Computed values

Al3BNP3 (Cm), at 4 GPa by DFT-PBEsol (remark: without LO-TO splitting) → highest zone-center phonon frequency 751 cm-1
ordered Ga0.75Al0.25As0.5Sb0.5 (Pmm2) by DFT (r2SCAN) → lattice constant a 4.181 Å, lattice constant b 4.182 Å, lattice constant c 11.81 Å, density 5.063 g/cm³, mean distance to the nearest neighbour 2.529 Å
Mo7Ir (I4/mmm) by DFT-PBEsol → density of states within about 0.2 eV of the Fermi level 0.985 states/eV per atom, shear modulus (Hill average) 114.6 GPa, Young's modulus (Hill average) 303.5 GPa, elastic constant C11 444.7 GPa, elastic constant C12 206.1 GPa, elastic constant C13 217.2 GPa
C40 vanadium disilicide by OFR2 → volume 12.5 Å³/atom; vs experimental value: volume 12.82 Å³/atom (diffraction)
Ni3CoS4 (P-43m) by DFT-PBEsol → net magnetic moment 0.17 μB/atom
In2B4As3Sb3 (P3m1) by DFT (r2SCAN) → theoretical band gap 0.00 eV
MoRu2Cu (I4/mmm) by MACE-MPA-0 (machine-learned potential) → lowest optical phonon at the zone centre (negative if imaginary) 131.7 cm⁻¹
ordered Ga0.5Al0.5BN2 (Pm), -3% biaxial strain in the (010) plane by LAK → theoretical band gap 4.91 eV
ordered Mg0.75Cd0.25O (Pmmm) by DFT (r2SCAN) → lattice constant a 3.057 Å, lattice constant b 4.385 Å, lattice constant c 6.207 Å, density 4.976 g/cm³, mean distance to the nearest neighbour 2.119 Å
Sr2IrH5 (I4mm) by HSE12s → volume 13.8 Å³/atom
Cd2PbRb2Te4 (C2/m) by hybrid DFT (HSE06) → lowest optical phonon at the zone centre (negative if imaginary) 29.96 cm⁻¹
Sn2Mn2Ba (I4/mmm), +1.5% shear strain between [100] and [001] by DFT (r2SCAN) → density of states within about 0.2 eV of the Fermi level 0.218 states/eV per atom, largest spin moment on one atom 4.257 μB, energy relative to the unstrained cell 0.516 meV/atom, shear stress 0.424 GPa
Ga2Al3InN6 (Cm), +3% biaxial strain in the (001) plane, other dimensions held by DFT-PBEsol (remark: without LO-TO splitting) → highest zone-center phonon frequency 674 cm-1
ordered Cd0.75Zn0.25S (P-4m2) by LAK (remark: doubtful: it includes the strain energy of another functional's geometry) → formation energy -0.96 eV/atom
Rh2Ru4WTa (C2/m) by DFT-PBEsol → volume 14.1 Å³/atom
α-Bi2SeO5 (Aem2), +1.5% biaxial strain in the (001) plane by M06-HF → theoretical band gap 10.32 eV
AlHgTeBr (P3m1) by hybrid DFT (HSE06) → theoretical smallest direct gap 3.067 eV
Rh5CoMoGe (Pmmm) by DFT (r2SCAN) → volume 13.5 Å³/atom
YLa2F3Br6 (C2/m) by rVV10 → bulk modulus 23 GPa
PtMo (P4/nmm) by hybrid DFT (HSE06) → density of states within about 0.2 eV of the Fermi level 0.457 states/eV per atom, mean Fermi velocity 7.098 10⁵ m/s
Pt3Mo (P4/mmm) by MS-PBEl → density of states within about 0.2 eV of the Fermi level 0.735 states/eV per atom, mean Fermi velocity 5.517 10⁵ m/s
HfZr2C3 (Immm) by DFT (r2SCAN) → density 8.532 g/cm³, mean distance to the nearest neighbour 2.337 Å, lattice constant a 3.315 Å, lattice constant b 4.688 Å, lattice constant c 9.945 Å, mean distance from the Hf site to its 6 nearest neighbours 2.335 Å
aluminum thiophosphate (I-4) by DFT-PBEsol → theoretical smallest direct gap 2.467 eV
NiCuPb2 (P-3m1) by DFT-PBEsol → volume 19.2 Å³/atom
lanthanum oxyselenide (I4/mmm), +0.5% biaxial strain in the (001) plane by MS1 → energy relative to the unstrained cell 0.471 meV/atom, mean in-plane stress, positive in tension 0.889 GPa
Sn2Al3RuY3 (P-62m) by rev-vdW-DF2 → volume 21.7 Å³/atom
ordered AlSb0.25As0.75 (P21) by HISS → lowest optical phonon at the zone centre (negative if imaginary) 84.30 cm⁻¹
GaIn4Sb3Te3 (Pmm2) by hybrid DFT (HSE06) (remark: doubtful: it includes the strain energy of another functional's geometry) → energy of mixing from Ga5Sb3Te3 and In5Sb3Te3 in the Pmm2 structure -0.372 meV/atom
AlAsO4 (F-43m) by SCAN → volume 19.9 Å³/atom; vs experimental value: AlAsO4 (P3121): volume 13.66 Å³/atom (diffraction)
lithium hexafluorogermanate (P-31m) by DD-RSH-CAM → theoretical smallest direct gap 13.79 eV
wolframite-type indium vanadate (P2/c), -1.5% biaxial strain in the (100) plane by DFT (r2SCAN) → longest distance from In to its first shell of neighbours 2.293 Å, strain normal to the (100) plane 1.406 %
YNi2B2C (I4/mmm) by DFT-PBEsol → density of states within about 0.2 eV of the Fermi level 0.486 states/eV per atom, Drude plasma energy (mean over directions) 4.625 eV, Drude plasma energy (in the basal plane) 4.806 eV, Drude plasma energy (along c) 4.240 eV, resistivity times mean free path, ρλ (mean over directions) 9.836 10⁻¹⁶ Ω m², resistivity times mean free path, ρλ (in the basal plane) 9.078 10⁻¹⁶ Ω m²; vs experimental value: plasma energy 4.25 eV (reflectance and EELS), plasma energy 4.25 eV (by reflectance and electron energy loss)